DFT results

1. orthorhombic CoPd<sub>2</sub> in Pnma: r2SCAN meta-GGA plasma frequency 5.24 eV, rms Fermi velocity 5.02 ×10⁵ m/s, resistivity times mean free path 12.3 ×10⁻¹⁶ Ω m², lowest plasma frequency 5.14 eV, highest plasma frequency 5.29 eV, resistivity times mean free path along best axis 10.5 ×10⁻¹⁶ Ω m²
2. orthorhombic CsLa<sub>2</sub>AgS<sub>4</sub> in Cmcm: r2SCAN+rVV10 electrons per atom (filled shells, Cs 5p) 6.0, band centre from the valence band top (filled shells, Cs 5p) -7.58 eV, electrons per atom (filled shells, Ag 4d) 9.8, band centre from the valence band top (filled shells, Ag 4d) -3.41 eV, electrons per atom (filled shells, La 5d) 1.8, electrons per atom (filled shells, La 4f) 0.2
3. monoclinic K<sub>2</sub>MoCl<sub>2</sub>F<sub>4</sub> in C2/m: r2SCAN+U site moments (Mo) 1.06 μB
4. tetragonal GdCuOS in P4/nmm, 155Gd Mössbauer resonance: r2SCAN meta-GGA isomer shift against a source in SmPd3 (Gd) 0.51 mm/s, quadrupole coupling (Gd) 5.24 mm/s, field gradient Vzz (Gd) 11.9 ×10²¹ V/m², field gradient's asymmetry (Gd) 0.00
5. monoclinic La<sub>2</sub>NiSn<sub>3</sub> in Cm: r2SCAN meta-GGA volume 25.9 Å³ per atom
6. orthorhombic MnVCl<sub>4</sub> in Imma: r2SCAN+U computed least direct gap 3.08 eV
7. monoclinic Sr<sub>3</sub>La<sub>2</sub>YTe<sub>6</sub> in C2/m: r2SCAN+rVV10 elastic constant (C44) 54.7 GPa, elastic constant (C55) 22.6 GPa, elastic constant (C66) 18.1 GPa, elastic constant (C15) 17.0 GPa, elastic constant (C25) -9.4 GPa, elastic constant (C35) -7.9 GPa
8. alpha-Ga<sub>4</sub>GeO<sub>8</sub> in C2/m: r2SCAN meta-GGA field gradient Vzz (Ge) -9.04 ×10²¹ V/m², field gradient's asymmetry (Ge) 0.45, quadrupole coupling size (Ge) 42.8 MHz, highest NQR line (Ge) 7.02 MHz
9. C13H20ClGaN2O2 in P-1: r2SCAN+rVV10 mean Bader charge (N) -1.33 e, mean Bader charge (H) 0.04 e, mean Bader charge (Ga) 1.87 e, mean Bader charge (C) 0.24 e, mean Bader charge (O) -1.25 e, mean Bader charge (Cl) -0.67 e
10. orthorhombic V<sub>6</sub>Cr<sub>5</sub>Ni in Immm: r2SCAN meta-GGA mean Bader charge (V) 0.54 e, mean Bader charge (Cr) -0.41 e, mean Bader charge (Ni) -1.21 e
11. CsCuZn2Cl6 in C2/c: r2SCAN+rVV10 mean Bader basin volume (Cs) 37.9 Å³, mean Bader basin volume (Cu) 17.3 Å³, mean Bader basin volume (Zn) 12.6 Å³, mean Bader basin volume (Cl) 31.5 Å³
12. NiPt3B in R-3m: r2SCAN meta-GGA energy of formation -0.15 eV per atom
13. tetragonal BaCoAl<sub>6</sub> in P4/mmm: r2SCAN meta-GGA reflectance (450 nm) 56 %, reflectance (550 nm) 53 %, reflectance (633 nm) 52 %, reflectance (650 nm) 51 %
14. tetragonal LiBaZr<sub>2</sub>F<sub>11</sub> in I4/m: r2SCAN meta-GGA mean Bader charge (Li) 0.92 e, mean Bader charge (Ba) 1.79 e, mean Bader charge (Zr) 2.90 e, mean Bader charge (F) -0.77 e
15. monoclinic Sr<sub>3</sub>ZnAl<sub>3</sub> in C2/m: r2SCAN meta-GGA electrons per atom (filled shells, Zn 3d) 10, band centre from the Fermi level (filled shells, Zn 3d) -7.30 eV, electrons per atom (filled shells, Al 3p) 3.0, band centre from the Fermi level (filled shells, Al 3p) -1.59 eV
16. RbFeCl4 in Pnma, orthorhombic: r2SCAN+U+rVV10 volume 29.7 Å³ per atom [measured: volume = 31.08 Å³/atom (293 K, diffraction)]
17. triclinic C<sub>7</sub>H<sub>12</sub>O<sub>4</sub> in P-1: r2SCAN+rVV10 electron mass (at 13° from [110]) 8.8 m_e, electron mass (at 15° from [1−10]) 10 m_e, electron mass (at 9° from the normal to the ab plane) 49 m_e
18. orthorhombic LaAs<sub>3</sub>O<sub>9</sub> in C222<sub>1</sub>: r2SCAN shifted to the HSE06 gap onset of direct absorption at 1 per μm 5.83 eV, computed onset above band gap 0.60 eV, onset of direct absorption at 10 per μm 6.26 eV, direct absorption at 589 nm 0.00 per μm, efficiency of an ideal solar cell 0.5 μm thick by direct absorption 0.0 %
19. TbPt2Ge2 in P4/nmm: r2SCAN meta-GGA permittivity at 633 nm (ε1) -4.2, permittivity at 633 nm (ε2) 14
20. tetragonal Rb<sub>4</sub>YPu<sub>3</sub>O<sub>12</sub> in I4/mmm: r2SCAN meta-GGA hole mass (in the ab plane) 9.6 m_e, hole mass (along c) 1.6 m_e
21. orthorhombic In<sub>3</sub>Sn<sub>5</sub> in Pmmm: r2SCAN meta-GGA elastic constant (C44) 3.7 GPa, elastic constant (C55) 26.0 GPa, elastic constant (C66) 2.4 GPa
22. tetragonal CrAl in P4/nmm: r2SCAN meta-GGA reflectance (450 nm) 54 %, reflectance (550 nm) 52 %, reflectance (633 nm) 52 %, reflectance (650 nm) 54 %
23. hexagonal CaYPd<sub>4</sub>Al<sub>2</sub> in P-6m2: r2SCAN meta-GGA interband ε2 (3 eV) 7.9, interband ε2 (5 eV) 4.2
24. orthorhombic PtZn<sub>2</sub> in Immm: r2SCAN meta-GGA volume 14.1 Å³ per atom